Simulation summary

Q: What does DFT-HSE06 give for CaF₂ in P6₃/mmc?
A: The volume is 12.5 Å3/atom.
In the lab, CaF2 (Fm-3m) shows a volume of 13.59 Å³/atom (diffraction).

Task: estimate the r²SCAN+U result for Ag₃NiF₆ in P2₁/c.
Answer: volume 13.4 Å3/atom

Task: estimate the r²SCAN linear response, mean field result for Ni3OsO6 in R3 (transition: Curie).
Answer: mean-field Curie temperature from linear-response theory 684 K

Task: estimate the r²SCAN+rVV10 result for GdBiTe in I4/mmm.
Answer: net spin moment 0.00 Bohr magnetons per atom

Task: estimate the DFT-PBE result for Rh₂Te in Cmcm.
Answer: D_calc 8.31 g/cm^3, decomposition energy (negative if stable) 29 meV/atom, cohesive energy Ec 4.81 eV/atom and DOS(EF) 0.65 per eV per atom

Q: What does DFT-PBEsol give for Cs3AgC4 in I-4m2?
A: The D_calc is 3.80 g/cm^3.

Task: estimate the DFT-r2SCAN result for LuU₂SbO₄ in P4/mmm.
Answer: largest site-resolved magnetic moment 1.52 μB, magnetic polarization J 0.00 T and magnetic energy difference ΔE = E_other − EFM (lowest-energy other order) -8 meV per magnetic atom

Task: estimate the r²SCAN+U result for La₂NiPtO₆ in P2₁/c.
Answer: volume 12.5 Å3/atom

Task: estimate the DFT-r2SCAN result for Cr₃ReO₈ in P2/m.
Answer: formation energy per atom -2.09 eV/atom

Task: estimate the DFT-PBE result for Nd3CoNi2Ga3 in P-6.
Answer: K0 82 GPa

Task: estimate the r²SCAN+U result for La2NiO4 in I4/mmm.
Answer: formation energy per atom -3.03 eV/atom

Q: What does DFT-r2SCAN give for LiBeH3 in P21?
A: The volume is 8.6 Å3/atom.
Experiment gives LiBeH3 (Pnma) a volume of 6.30 Å³/atom (diffraction).

Q: What does DFT-PBE give for GaCrSe₂ in Fd3̄m?
A: The volume is 20.7 Å3/atom.

Task: estimate the DFT-PBE result for Rb₂OsO₅ in P6₃/mmc.
Answer: theoretical minimum direct band gap 1.99 eV

Task: estimate the r²SCAN+U result for Ca₅Mn₃O₈ in F222.
Answer: D_calc 4.03 g/cm^3 and decomposition energy (negative if stable) 22 meV/atom

Q: What does DFT-PBEsol give for La₂AlGe₂ in Immm?
A: The net spin moment is 0.00 Bohr magnetons per atom.

Q: What does r²SCAN+U give for LiFeSiO₄ in Pc?
A: The D_calc is 3.04 g/cm^3 and the decomposition energy (negative if stable) is 70 meV/atom.

Q: What does DFT-PBE give for ThNi₂ in Cmmm?
A: The volume is 18.4 Å3/atom.
Measurements on ThNi2 (P6/mmm) find a volume of 17.50 Å³/atom (diffraction).

Task: estimate the DFT-PBE result for Sc₂Co₃Sb₂ in R3m.
Answer: net spin moment 0.15 Bohr magnetons per atom

Q: What does r²SCAN+rVV10 give for HfZrI6 in Pmm2?
A: The formation energy per atom is -1.06 eV/atom.

Task: estimate the DFT-r2SCAN result for Nb9Ni4Ge in I4/mcm.
Answer: volume 15.5 Å3/atom

Task: estimate the DFT-r2SCAN result for Tc₂As₃ in P1̄.
Answer: volume 16.5 Å3/atom
Measurements on it find a volume of 16.36 Å³/atom (diffraction).

Task: estimate the DFT-r2SCAN result for Mg₆Pb₂Si in Immm.
Answer: shear elastic modulus 37 GPa and E 88 GPa

Task: estimate the r²SCAN+rVV10 result for ZrCl₂ in P1̄.
Answer: net spin moment 0.00 Bohr magnetons per atom